Simulation summary

Within r²SCAN, trigonal FeIr₃Al₂ [P3̄m1, #164] is found to have a volume per atom of 13.5 Å³ per atom.
When MnS (α, Fm-3m) is measured, the ordered moment is 5 μB (for Mn, 4.2 K). tetragonal MnS [P4/nmm, #129] was studied in HSE06, where its largest atom-resolved magnetic moment equals 4.24 Bohr magnetons, its μ_0M_s equals 0.00 T and its FM stabilisation energy against the most favourable competing order equals -250.3 meV per magnetic atom.
monoclinic Y₅Ni₂ [C2/c, #15] was studied in r²SCAN, where its shear elastic modulus equals 18 GPa and its Young's modulus equals 48 GPa.
Sn7Ge3 [C2] was studied in r²SCAN, where its density equals 5.57 g/cm³, its signed distance to the hull of all other phases (positive above) equals 30 meV atom⁻¹, its cohesion energy equals 3.42 eV atom⁻¹ and its density of states at the Fermi level equals 0.01 per eV per atom.
Within r²SCAN, orthorhombic Y₂Cr₃Sn₅ [Imma, #74] is found to have a volume per atom of 22.6 Å³ per atom.
Within r²SCAN, Ti5Hg [Pmmn] (remark: the magnetic order is undecided) is found to have a magnetic moment per atom of 0.00 μB/atom.
monoclinic La₂ScN₃ [C2/m, #12] was studied in r²SCAN, where its magnetic moment per atom equals 0.00 μB/atom.
NiTi2Te5 [P-3m1] was studied in r2SCAN+rVV10, where its E_f equals -0.66 eV atom⁻¹.
Within PBEsol+DMFT at 600 K with a fixed double counting, paramagnetic, rhombohedral Co₈AlSi₄ [R3̄m, #166] (double counting: fixed, bands: pbesol, kelvin: 600) is found to have a PM-state E_gap (DMFT) of 0.0 eV, a DMFT mass enhancement 1/Z of 2.22, a Sommerfeld coefficient γ per formula unit from DMFT of 128.1 mJ/(mol K²), a largest long-lived local moment of the paramagnet along a single axis from dynamical mean-field theory of 1.00 Bohr magnetons and a largest single-axis instantaneous local moment from dynamical mean-field theory of 1.62 Bohr magnetons.
Within r2SCAN+rVV10, Y2IrSe5 [R-3m] is found to have a magnetic moment per atom of 0.00 μB/atom.
Within r2SCAN+U, triclinic CaMn₈Fe₁₅O₃₂ [P1̄, #2] is found to have a density of 4.86 g/cm³, a signed distance to the hull of all other phases (positive above) of 54 meV atom⁻¹ and a density of states at the Fermi level of 0.13 per eV per atom.
Within r²SCAN, the (023) face of monoclinic Pt₅Ge [C2/m, #12] is found to have a surface energy γ of 1.44 J/m².
ZnHfF6 [Pmn21] (no spin) was studied in r²SCAN, where its density equals 5.99 g/cm³ and its cohesion energy equals 5.12 eV atom⁻¹.
monoclinic WCu₃ [P2₁, #4] was studied in r²SCAN, where its volume per atom equals 12.8 Å³ per atom.
Within r²SCAN, Ba2ZnUO6 [Fm-3m] is found to have a density of 7.56 g/cm³, a signed distance to the hull of all other phases (positive above) of 5 meV atom⁻¹ and a cohesion energy of 5.83 eV atom⁻¹.
Within r²SCAN, tetragonal YCrMoN₄ [P4₁22, #91] is found to have an E_f of -0.90 eV atom⁻¹.
Co3TiS5 [P-3m1] was studied in r2SCAN+rVV10, where its largest atom-resolved magnetic moment equals 1.90 Bohr magnetons, its μ_0M_s equals 0.00 T, its magnitude of the spin polarization at the Fermi level equals 0.00 % and its FM stabilisation energy against the most favourable competing order equals -25 meV per magnetic atom.
Bi2Sn2O5 [P21/c] was studied in r2SCAN+rVV10, where its theoretical electronic band gap equals 0.00 eV.
Within r²SCAN, the (101̄0) face of B4 MgSe is found to have a surface energy γ of 0.50 J/m².
Within G0W0 from r2SCAN, hexagonal LiNO₃ [P6₃22, #182] is found to have a smallest direct energy gap from single-shot GW with r²SCAN orbitals and eigenvalues of 7.29 eV and a G₀W₀/r²SCAN gap difference E_g(direct) − E_g(fundamental) of 0.86 eV.
orthorhombic Ni₃SiO₅ [Pnma, #62] was studied in r2SCAN+U, where its magnetic moment per atom equals 0.00 μB/atom.
The (100) face of orthorhombic Pt₃Ge₂ [Pnma, #62] was studied in r²SCAN, where its surface energy γ equals 0.97 J/m².
Experimentally, CuI (F-43m) has a bulk modulus of 36.6 GPa (powder, high-pressure neutron diffraction). wurtzite CuI [P63mc] was studied in r²SCAN, where its bulk modulus K equals 43 GPa.
Within r²SCAN, Y2AgIn2 [P21/m] is found to have an E_f of -0.54 eV atom⁻¹.
Within r²SCAN, tetragonal BaMg₂Te₃ [P4̄m2, #115] is found to have a magnetic moment per atom of 0.00 μB/atom.
Within r²SCAN, Mn2HgGa [P4/mmm] is found to have a density of 9.70 g/cm³, a signed distance to the hull of all other phases (positive above) of 92 meV atom⁻¹, a cohesion energy of 2.49 eV atom⁻¹ and a density of states at the Fermi level of 0.57 per eV per atom.
Within r²SCAN, the (101̄3) face of hexagonal CrTe [P6₃/mmc, #194] is found to have a surface energy γ of 0.49 J/m².
Within r2SCAN+U, rhombohedral InCr₂Mo₅O₁₂ [R3, #146] is found to have a density of 6.42 g/cm³.
Within r²SCAN, Mn2BiAs [Pnma] is found to have a theoretical electronic band gap of 0.00 eV.
trigonal KBiTe [P3̄m1, #164] was studied in optB86b-vdW, where its theoretical electronic band gap equals 0.00 eV.
Within r²SCAN, rhombohedral LuFe₂CrO₆ [R3, #146] is found to have a shear elastic modulus of 79 GPa and a Young's modulus of 209 GPa.
monoclinic Ga(CO₃)F [P2/c, #13] was studied in r2SCAN+rVV10, where its volume per atom equals 9.7 Å³ per atom.